Simulation summary

Within rev-vdW-DF2, HgTcF6 [C2/m] (remark: doubtful: the average over energy may be far from the value at the Fermi level itself, and can even change the other way) is found to have a N(E) within ~0.2 eV of EF of 1.461 states/eV per atom.
Within HSE06, barium zinc copper fluoride (Ba4ZnCuF12) [C2/m] is found to have a magnetization M of 0.06 μ_B/atom.
Cu6Si [R-3m] was studied in PET-OMAD-S (machine-learned potential), where its cell volume per atom equals 11.5 Å³ per atom.
Within r²SCAN, GdNi5 intermetallic [P6/mmm] (remark: doubtful: it includes the strain energy of another functional's geometry) is found to have a formation energy from the elements of -0.27 eV/atom. Measurements on it find a formation enthalpy of -165 kJ/mol, or -0.285 eV/atom (powder, direct synthesis calorimetry).
Ca2IrPdZn [Imm2] was studied in optPBE-vdW, where its N(E) within ~0.2 eV of EF equals 0.361 states/eV per atom.
yttrium scandium indium nitride (YSc6InN8) [C2/m] (+3% biaxial strain in the (001) plane) was studied in PBEsol, where its conduction-band effective mass equals 0.26 m0.
Within vdW-DF, RuCoCuAl intermetallic [P4mm] (remark: doubtful: it includes the strain energy of another functional's geometry) is found to have a formation energy from the elements of -0.02 eV/atom.
Within LDA, indium cobalt sulfide (InCoS2) [P6_3/mmc] is found to have a N(E) within ~0.2 eV of EF of 0.572 states/eV per atom.
Within r²SCAN, MnFePtPd intermetallic [Imm2] is found to have a speed of sound (longitudinal, polycrystalline) of 4.466 km/s, an isotropic aggregate VS of 2.106 km/s and a Debye temperature from elastic wave velocities of 289.7 K.
CaLaIrZn intermetallic [Amm2] (-2.25% uniaxial strain along [001]) was studied in PBEsol, where its cell volume per atom equals 23.5 Å³ per atom.
Within HSE06, AsBGaP [R3m] is found to have a minimum optical phonon frequency ω_min at the Γ point (imaginary modes negative) of 107.3 cm⁻¹.
Within PBEsol, Rb2O8IBr [I-4m2] (on the lattice of Cs2O8IBr) is found to have a calculated band gap Eg of 2.37 eV.
ZnGd3O [R-3m] was studied in PBEsol, where its K0 equals 81 GPa.
Within PBEsol, In6IrSeTe [P-62c] is found to have a N(E) within ~0.4 eV of EF of 0.394 states/eV per atom.
MgAu5Ag2 intermetallic [I4/mmm] (-0.75% biaxial strain in the (100) plane) was studied in PET-OMAD-S (machine-learned potential), where its cell volume per atom equals 16.7 Å³ per atom.
Within r²SCAN, Ag8Zr intermetallic [I4/mmm] (remark: without LO-TO splitting) is found to have a top zone-centre optical mode of 170 cm⁻¹.
lead cadmium sulfide (Pb3Cd2S5) [I4/mmm] (+1.5% biaxial strain in the (100) plane) was studied in HSE06, where its calculated Eg (direct) equals 1.220 eV, its mh* (harmonic average over directions) equals 0.253 m0, its E_strained − E_unstrained equals 3.664 meV/atom and its average in-plane stress (tensile positive) equals 1.578 GPa.
GeS7Se3Sn4 [P3m1] was studied in r2SCAN+rVV10, where its formation energy from the elements equals -0.46 eV/atom.
Sc4ZrAg intermetallic [P4/mmm] (+2.4% biaxial strain in the (001) plane, other dimensions held) was studied in r2SCAN+SOC, where its N(E) within ~0.2 eV of EF equals 1.402 states/eV per atom.
Within HSE06, As2In4NP [P-4m2] is found to have a cell volume per atom of 23.9 Å³ per atom.
C4H10Cl2N6O4Zn [P2_1/c] was studied in r²SCAN, where its min. H–1NN distance equals 1.012 angstrom and its maximum distance from H to its first-shell neighbors equals 1.023 angstrom.
Within PBEsol, L12 TiIr3 [Pm-3m] (at 6 GPa) is found to have a N(E) within ~0.2 eV of EF of 0.662 states/eV per atom and a mean Fermi speed of 5.005 10⁵ m/s.
t-Se (+4.5% uniaxial strain along [11-20], other dimensions held) was studied in vdW-DF2, where its E_strained − E_unstrained equals 1.936 meV/atom and its tension-positive uniaxial stress equals 0.747 GPa.
LiNa2S4Sb [I-4] was studied in LDA (remark: doubtful), where its conduction-band effective mass equals 0.86 m0.
Within PET-OMAD-S (machine-learned potential), O2Si [Ia-3d] (-0.75% biaxial strain in the (111) plane) is found to have a cell volume per atom of 17.3 Å³ per atom. In experiments on unstrained O2Si (P3121), the volume is 12.58 Å³/atom (diffraction).
Within PBEsol, titanium niobium silicide (Ti3NbSi2) [Cmme] is found to have a cell volume per atom of 15.3 Å³ per atom.
calcium vanadium chromium boride (CaVCrB6) [Imm2] (-0.8% biaxial strain in the (001) plane) was studied in HSE12s, where its calculated band gap Eg equals 0.00 eV.
Within HSE06, TaCoNi intermetallic [Cmcm] is found to have a cell volume per atom of 12.7 Å³ per atom.
Within evGW@r2SCAN, Ge2O5Sc2 [P-3m1] is found to have a calculated band gap Eg of 1.71 eV.
Within PBEsol, W6PtRh intermetallic [P4/mmm] (-1% uniaxial strain along [001]) is found to have a N(E) within ~0.2 eV of EF of 0.889 states/eV per atom, an E_strained − E_unstrained of 0.844 meV/atom and a tension-positive uniaxial stress of -1.680 GPa.
Within r2SCAN+D3(BJ), Al6SeTe7 [Pm] (remark: doubtful: the average over energy may be far from the value at the Fermi level itself, and can even change the other way) is found to have a N(E) within ~0.4 eV of EF of 0.179 states/eV per atom.
W2MoSiC4 [P3m1] (P3m1 order with 40% unlike pairs) was studied in PBEsol, where its N(E) within ~0.4 eV of EF equals 0.548 states/eV per atom and its energy per atom referenced to the P3m1-ordered phase with 20% unlike pairs equals -1.467 meV/atom.